Computed values

| Compound | Space group | Functional | Result | experiment |
|---|---|---|---|---|
| TaSiAs | P4/nmm | r2SCAN, harmonic | lowest zone-centre optical mode frequency calculated with r2SCAN (negative if imaginary) 94 1/cm; maximum Γ-point phonon frequency ω_max (r²SCAN, no non-analytic term correction) 420 1/cm; lowest phonon frequency at cell-doubling wave vectors from r2SCAN (negative values denote imaginary modes) 59 1/cm; softest unstable phonon frequency calculated with the r2SCAN functional (negative, or 0 if there is none) 0 1/cm; highest r2SCAN phonon frequency 471 1/cm; r²SCAN mean phonon frequency 230 1/cm | TaSiAs (P4/nmm): highest zone-centre phonon = 420 cm⁻¹ (nanostructure, Raman) |
| tetragonal lanthanum thorium titanium nitride (La3Th2Ti2N8) | I4/mmm | r2SCAN, harmonic | lowest zone-centre optical mode frequency calculated with r2SCAN (negative if imaginary) 45 1/cm; maximum Γ-point phonon frequency ω_max (r²SCAN, no non-analytic term correction) 687 1/cm; lowest phonon frequency at cell-doubling wave vectors from r2SCAN (negative values denote imaginary modes) -101 1/cm; softest unstable phonon frequency calculated with the r2SCAN functional (negative, or 0 if there is none) -101 1/cm; highest r2SCAN phonon frequency 869 1/cm | - |
| hcp Gd | - | r2SCAN, harmonic | lowest zone-centre optical mode frequency calculated with r2SCAN (negative if imaginary) 65 1/cm; maximum Γ-point phonon frequency ω_max (r²SCAN, no non-analytic term correction) 85 1/cm; lowest phonon frequency at cell-doubling wave vectors from r2SCAN (negative values denote imaginary modes) 43 1/cm; softest unstable phonon frequency calculated with the r2SCAN functional (negative, or 0 if there is none) 0 1/cm; highest r2SCAN phonon frequency 114 1/cm; r²SCAN mean phonon frequency 79 1/cm | - |
| monoclinic calcium magnesium molybdenum oxide (Ca2MgMoO6) | P2_1/c | r2SCAN, harmonic | lowest zone-centre optical mode frequency calculated with r2SCAN (negative if imaginary) 106 1/cm; maximum Γ-point phonon frequency ω_max (r²SCAN, no non-analytic term correction) 801 1/cm; lowest phonon frequency at cell-doubling wave vectors from r2SCAN (negative values denote imaginary modes) 85 1/cm; softest unstable phonon frequency calculated with the r2SCAN functional (negative, or 0 if there is none) 0 1/cm; highest r2SCAN phonon frequency 802 1/cm; r²SCAN mean phonon frequency 358 1/cm | - |
| trigonal Hf2SbSe6 | P-31m | r2SCAN+rVV10, harmonic | lowest zone-centre optical mode frequency calculated with r2SCAN (negative if imaginary) 45 1/cm; maximum Γ-point phonon frequency ω_max (r²SCAN, no non-analytic term correction) 219 1/cm; lowest phonon frequency at cell-doubling wave vectors from r2SCAN (negative values denote imaginary modes) 21 1/cm; softest unstable phonon frequency calculated with the r2SCAN functional (negative, or 0 if there is none) 0 1/cm; highest r2SCAN phonon frequency 227 1/cm; r²SCAN mean phonon frequency 130 1/cm | - |
| monoclinic K2NaSbO4 | P2/c | r2SCAN, harmonic | lowest zone-centre optical mode frequency calculated with r2SCAN (negative if imaginary) 48 1/cm; maximum Γ-point phonon frequency ω_max (r²SCAN, no non-analytic term correction) 652 1/cm; lowest phonon frequency at cell-doubling wave vectors from r2SCAN (negative values denote imaginary modes) 41 1/cm; softest unstable phonon frequency calculated with the r2SCAN functional (negative, or 0 if there is none) 0 1/cm; highest r2SCAN phonon frequency 668 1/cm; r²SCAN mean phonon frequency 295 1/cm | - |
| monoclinic chromium protactinium oxide (CrPaO5) | P2_1/c | harmonic phonons (r2SCAN, with PBEsol+U's Born charges) | lowest zone-centre optical mode frequency calculated with r2SCAN (negative if imaginary) 51 1/cm; maximum Γ-point phonon frequency ω_max (r²SCAN, no non-analytic term correction) 1065 1/cm; lowest phonon frequency at cell-doubling wave vectors from r2SCAN (negative values denote imaginary modes) 32 1/cm; softest unstable phonon frequency calculated with the r2SCAN functional (negative, or 0 if there is none) 0 1/cm; highest r2SCAN phonon frequency 1104 1/cm; r²SCAN mean phonon frequency 370 1/cm | - |
| orthorhombic actinium telluride (AcTe3) | Cmcm | r2SCAN+rVV10, harmonic | lowest zone-centre optical mode frequency calculated with r2SCAN (negative if imaginary) 29 1/cm; maximum Γ-point phonon frequency ω_max (r²SCAN, no non-analytic term correction) 132 1/cm; lowest phonon frequency at cell-doubling wave vectors from r2SCAN (negative values denote imaginary modes) 13 1/cm; softest unstable phonon frequency calculated with the r2SCAN functional (negative, or 0 if there is none) 0 1/cm; highest r2SCAN phonon frequency 136 1/cm; r²SCAN mean phonon frequency 89 1/cm | - |
| cubic intermetallic YBe2 | Fd-3m | r2SCAN, harmonic | lowest zone-centre optical mode frequency calculated with r2SCAN (negative if imaginary) 144 1/cm; maximum Γ-point phonon frequency ω_max (r²SCAN, no non-analytic term correction) 461 1/cm; lowest phonon frequency at cell-doubling wave vectors from r2SCAN (negative values denote imaginary modes) 95 1/cm; softest unstable phonon frequency calculated with the r2SCAN functional (negative, or 0 if there is none) 0 1/cm; highest r2SCAN phonon frequency 461 1/cm; r²SCAN mean phonon frequency 271 1/cm | - |
| CoAlSi | F-43m | r2SCAN, harmonic | lowest zone-centre optical mode frequency calculated with r2SCAN (negative if imaginary) 290 1/cm; maximum Γ-point phonon frequency ω_max (r²SCAN, no non-analytic term correction) 329 1/cm; lowest phonon frequency at cell-doubling wave vectors from r2SCAN (negative values denote imaginary modes) 103 1/cm; softest unstable phonon frequency calculated with the r2SCAN functional (negative, or 0 if there is none) 0 1/cm; highest r2SCAN phonon frequency 360 1/cm; r²SCAN mean phonon frequency 250 1/cm | - |
| orthorhombic CsNbTeO6 | Imma | r2SCAN, harmonic | lowest zone-centre optical mode frequency calculated with r2SCAN (negative if imaginary) -99 1/cm; maximum Γ-point phonon frequency ω_max (r²SCAN, no non-analytic term correction) 896 1/cm; lowest phonon frequency at cell-doubling wave vectors from r2SCAN (negative values denote imaginary modes) -91 1/cm; softest unstable phonon frequency calculated with the r2SCAN functional (negative, or 0 if there is none) -99 1/cm; highest r2SCAN phonon frequency 907 1/cm | - |
| Zn3BeTe4 | P63mc | r2SCAN+rVV10, harmonic | lowest zone-centre optical mode frequency calculated with r2SCAN (negative if imaginary) 45 1/cm; maximum Γ-point phonon frequency ω_max (r²SCAN, no non-analytic term correction) 438 1/cm; lowest phonon frequency at cell-doubling wave vectors from r2SCAN (negative values denote imaginary modes) 37 1/cm; softest unstable phonon frequency calculated with the r2SCAN functional (negative, or 0 if there is none) 0 1/cm; highest r2SCAN phonon frequency 445 1/cm; r²SCAN mean phonon frequency 164 1/cm | - |